Simulation summary

Calculations on the FeCoB2(100) surface [Pmn21, No. 31] (9.0-Å-thick slab) with DFT (r2SCAN) (remark: doubtful) yield a calculated bandgap of 0.00 eV.

Calculations on a neutral sulfur-site vacancy (site 2 of 2) in Mo2SSeTe2 [Cm, No. 8] (simulation box of 24 atoms) with rVV10 yield an average outward displacement of the defect's nearest neighbors of -0.044 angstrom and a greatest distance moved by any host atom of 0.122 angstrom.

With AM05, we obtain for SrCaN [P2/m, No. 10] a N(E) within ~0.2 eV of EF of 0.275 states/eV per atom.

With DFT (PBE), we obtain for KAg3Se2 [C2/m] a calculated bandgap of 0.00 eV. Measurements on it find an optical gap of 1.0 eV (roughly, an indirect gap, at an unstated temperature, by UV–vis spectroscopy).

With DFT (PBEsol), we obtain for Ta4CN [P21/m, No. 11] a volume per atom of 13.4 Å³ per atom.

Calculations on the (010) surface of GeSi2N4 [P21/m] (5.9 Å film) with DFT (r2SCAN) yield an ionisation energy of 6.45 eV.

Calculations on MgCdCr4Se8 [F-43m, No. 216] with B3LYP yield a maximum site-projected spin moment of 3.066 μ_B.

Calculations on a nanosheet of WMoS4 [Pmmn, No. 59] (1L) with r2SCAN+D3(BJ) yield a calculated Eg (direct) of 1.856 eV. When bulk Mo0.5W0.5S2 (alloy, 2H, P63/mmc) is measured, the smallest direct gap is 1.94 eV (80 K, reflectance spectroscopy).

Calculations on Sb substituting for Sn (next to 3 Ge and 1 Si) in Sn2Ge5Si [P3m1] (1 in 8) with DFT (PBEsol) yield a lattice constant a of 4.155 angstrom, a unit cell dimension c of 13.59 angstrom, an average distance from the dopant site to its 4 nearest neighbors of 2.637 angstrom and a ΔV_atom/V_atom of 0.421 %.

With SevenNet-0 (machine-learned potential), we obtain for the wurtzite-derived magnesium germanium nitride(100) surface (8.2-Å-thick slab) a surface energy per unit area of 1.55 J/m^2.

With vdW-DF-cx, we obtain for the RhCo(11-20) surface [P-6m2, No. 187] (3.9-Å-thick slab) an E_vac − EF of 4.22 eV.

With HSE06@PBE, we obtain for the (100) surface of Al3P2As [Imm2] (5.8 Å film) a calculated Eg (direct) of 1.216 eV.

Calculations on the (110) face of GaAs (gallium monoarsenide) (10.0-Å-thick slab) with DFT (PBEsol) yield an E_vac − E_CBM of 4.27 eV. When the (110) surface of GaAs (F-43m) is measured, the electron affinity is 4.07 eV (single crystal, (110) face, photoelectric threshold minus gap).

Calculations on HfTiB2 [Pmn21] with PET-OMat-S (machine-learned potential) yield a ΔHf of -0.76 eV/atom.

Calculations on Ta2SiGe [Pmmm, No. 47] with DFT (r2SCAN) yield a calculated bandgap of 0.00 eV.

With DFT-LDA, we obtain for TaW2ZrSeS7 [Pm, No. 6] a N(E) within ~0.4 eV of EF of 0.479 states/eV per atom.

Calculations on the NbW4(0001) surface [R-3m, No. 166] (13.9-Å-thick slab) with DFT (PBE) yield a surface energy per unit area of 3.39 J/m^2.

Calculations on W3AlMo2N6 [Cm, No. 8] with r2SCAN+rVV10 (remark: doubtful: it includes the strain energy of another functional's geometry) yield a mixing energy relative to WMoN2 and WAlN2 in the Cm structure of -10.21 meV atom⁻¹.

With DFT (PBE), we obtain for the (10-10) surface of delta-Al3Ni2 [P-3m1] (7.0 Å film) an E_vac − EF of 4.53 eV.

With DFT (PBEsol), we obtain for SnGeSeTe [Pmc21, No. 26] a harmonic average of the effective mass of holes over crystal directions of 0.256 m_e.

With DFT (r2SCAN), we obtain for tin substituting for aluminum in MgAl [R-3m, No. 166] (1 out of 16) a N(E) within ~0.4 eV of EF of 0.414 states/eV per atom.

With RPBE, we obtain for SrCa [Pmma] a N(E) within ~0.4 eV of EF of 1.353 states/eV per atom.

Calculations on the (110) face of NaC (disodium acetylide) [I41/acd, No. 142] (9.5-Å-thick slab) with PBE0@PBE yield a calculated Eg (direct) of 5.332 eV.

With WC, we obtain for the (001) surface of Fe2Si [I4/mmm] (17.6 Å film) a magnetic moment of 0.87 Bohr magnetons per atom.